crystal & symmetry & experiment & functional & result \\
\hline
As$_{3}$Ca$_{2}$Ni$_{4}$Zn & #115 & - & r2SCAN meta-GGA & electrons per atom (filled shells, As 4p) 4.2; band centre from the Fermi level (filled shells, As 4p) -4.12 eV \\
Br$_{8}$HgRb$_{6}$ & #148 & - & r²SCAN+rVV10 & formation energy -1.7 eV per atom \\
Y6RhAs2 & P-62m & - & r²SCAN+rVV10 & states at the Fermi level 0.40 per eV per atom \\
InPd$_{2}$SbTi$_{2}$ & #122 & - & r2SCAN meta-GGA & shear modulus 49.2 GPa; Young's modulus 131 GPa; Poisson ratio 0.33; density 7.69 g/cm³; hydrostatic bulk modulus 128 GPa; universal anisotropy index 0.23 \\
AgCrSe$_{2}$ & #166 & AgCrSe2 (R3m): smallest direct gap 0.84 eV (film, 100 nm, optical absorption edge) & HSE06 hybrid DFT & calculated least direct gap 1.85 eV \\
Ti3Nb4V2 & P-1 & - & r2SCAN meta-GGA & formation energy 0.0 eV per atom \\
LaPtAl & Pbcm & - & r2SCAN meta-GGA & electrons per atom (filled shells, La 5d) 2.2; band centre from the Fermi level (filled shells, La 5d) -2.39 eV; electrons per atom (filled shells, La 4f) 0.2; band centre from the Fermi level (filled shells, La 4f) -2.14 eV; electrons per atom (filled shells, Pt 5d) 8.9; band centre from the Fermi level (filled shells, Pt 5d) -3.84 eV \\
InMgY & #194 & - & r2SCAN meta-GGA & formation energy -0.5 eV per atom \\
IrSe$_{2}$Zr$_{6}$ & #189 & - & r2SCAN meta-GGA & bulk modulus 131 GPa \\
LaPd6Te2 & I4mm & - & r2SCAN meta-GGA & electrons per atom (filled shells, La 5d) 2.2; band centre from the Fermi level (filled shells, La 5d) -3.04 eV; electrons per atom (filled shells, La 4f) 0.2; band centre from the Fermi level (filled shells, La 4f) -2.68 eV; electrons per atom (filled shells, Pd 4d) 9.3; band centre from the Fermi level (filled shells, Pd 4d) -2.92 eV \\
Y4AuPSe2 & P2/m & - & r2SCAN meta-GGA & plasma frequency 2.68 eV; rms Fermi velocity 3.70 ×10⁵ m/s; resistivity times mean free path 26.5 ×10⁻¹⁶ Ω m²; lowest plasma frequency 2.36 eV; highest plasma frequency 2.89 eV; resistivity times mean free path along best axis 23.6 ×10⁻¹⁶ Ω m² \\
BaF$_{6}$Fe & #166 & - & r²SCAN+U & reflectance (450 nm) 7 %; reflectance (550 nm) 9 %; reflectance (633 nm) 9 %; reflectance (650 nm) 9 % \\
AsF$_{6}$KNi & #143 & - & HSE06 hybrid DFT & calculated least direct gap 5.57 eV \\
CaCu$_{5}$Si$_{2}$ & #71 & - & r2SCAN meta-GGA & colour CIELAB (L*) 82; colour CIELAB (a*) 1; colour CIELAB (b*) 21; colour CIELAB (C*) 21 \\
hexagonal Ce1 Cl4 H2 Pu1 & P6̄m2 & - & r²SCAN+rVV10 & volume 21 Å³ per atom \\
LiCoGe & P4/nmm & - & r2SCAN meta-GGA & field gradient Vzz (Li) -0.08 ×10²¹ V/m²; field gradient's asymmetry (Li) 0.00; quadrupole coupling size (Li) 0.077 MHz; highest NQR line (Li) 0.038 MHz; field gradient Vzz (Co) 0.68 ×10²¹ V/m²; field gradient's asymmetry (Co) 0.00 \\
Bi$_{2}$BrS$_{4}$Sc & #12 & - & r²SCAN+rVV10 & quadrupole coupling size (Sc) 6.53 MHz; highest NQR line (Sc) 1.29 MHz; field gradient Vzz (Br) -17.3 ×10²¹ V/m²; field gradient's asymmetry (Br) 0.79; quadrupole coupling size (Br) 129 MHz; highest NQR line (Br) 70.9 MHz \\
Mo$_{2}$O$_{13}$V$_{4}$ & #1 & - & HSE06 hybrid DFT & calculated least direct gap 1.37 eV \\
CuMgMn$_{3}$O$_{8}$ & #12 & - & HSE06 hybrid DFT & sizes of the largest moments within atomic spheres (Mn) 2.69 μB; sizes of the largest moments within atomic spheres (Cu) 0.76 μB \\
CsF$_{5}$Mo & #15 & - & r²SCAN+U shifted to the HSE06 gap & onset of direct absorption at 1 per μm 4.61 eV; calculated onset above band gap 1.82 eV; onset of direct absorption at 10 per μm 4.65 eV; direct absorption at 589 nm 0.00 per μm; efficiency of an ideal solar cell 0.5 μm thick by direct absorption 0.2 % \\
Br$_{2}$Ca$_{2}$CuO$_{2}$ & #139 & - & r²SCAN+U+rVV10 & field gradient Vzz (Ca) 0.74 ×10²¹ V/m²; field gradient's asymmetry (Ca) 0.00; quadrupole coupling size (Ca) 0.734 MHz; highest NQR line (Ca) 0.157 MHz; field gradient Vzz (Cu) -8.98 ×10²¹ V/m²; field gradient's asymmetry (Cu) 0.00 \\
IrNi$_{5}$ & #38 & - & r2SCAN meta-GGA & states at Fermi level with spin-orbit coupling 1.31 per eV per atom; cohesive energy with spin-orbit coupling 4.82 eV/atom \\
C$_{3}$H$_{8}$ClNO$_{2}$ & #19 & - & r²SCAN+rVV10 & hole mass (along c) 4.0 m_e; hole mass (along a) 16 m_e; hole mass (along b) 18 m_e \\
Cu$_{2}$MgSSiTe$_{3}$ & #8 & - & r²SCAN+rVV10 shifted to the HSE06 gap & calculated onset above band gap 0.17 eV; onset of direct absorption at 10 per μm 2.49 eV; direct absorption at 589 nm 3.0 per μm; efficiency of an ideal solar cell 0.5 μm thick by direct absorption 23.0 % \\